Calculated properties

With PBE, we obtain for BaNbMnAs₂(100) [I4̄m2] (4.0 Å film) an electron work function of 4.0 eV. With r2SCAN, we obtain for Ti₄VCN₄(001) [Immm] (22.3 Å film) an electron work function of 3.2 eV. With PBE, we obtain for IrCo₄(001) [C2/m] (5.4 Å film) an electron work function of 4.4 eV. In the lab, the (110) surface of Ta (Im-3m) shows a work function of 4.8 eV (bcc, (110) face). Calculations on body-centered cubic tantalum(110) (9.3 Å film) with PBEsol yield an electron work function of 4.9 eV. Calculations on the (10-10) surface of MoCrC2 [P-3m1] (4.9 Å film) with PBEsol (remark: doubtful) yield an electron work function of 4.7 eV. Calculations on a (0001) film of Co (about 12 Å thick, with Rh for the outermost Co) with PBE yield an electron work function of 5.2 eV. With r2SCAN, we obtain for ScAg₂(110) [I4/mmm] (12.6 Å film) an electron work function of 4.1 eV. With PBEsol, we obtain for a 2D form of 1T-titanium diselenide (5 layers) an electron work function of 5.4 eV. Calculations on Pt2Mo-type VNi₂(100) (5.0 Å film) with PBE yield an electron work function of 4.0 eV. With PBE, we obtain for FeCoNi(001) [P2/m] (6.1 Å film) an electron work function of 5.0 eV. Calculations on a 2D form of HfVS₄ [P2/m] (1 layer) with PBE yield an electron work function of 5.9 eV. With PBEsol, we obtain for a (0001)-oriented film of Ag₂Cu (about 13 Å thick ({111} on the underlying cubic axes), with Au for the outermost Ag) (remark: doubtful: the k-mesh, or the interpolation on it, may be too coarse) an electron work function of 4.9 eV.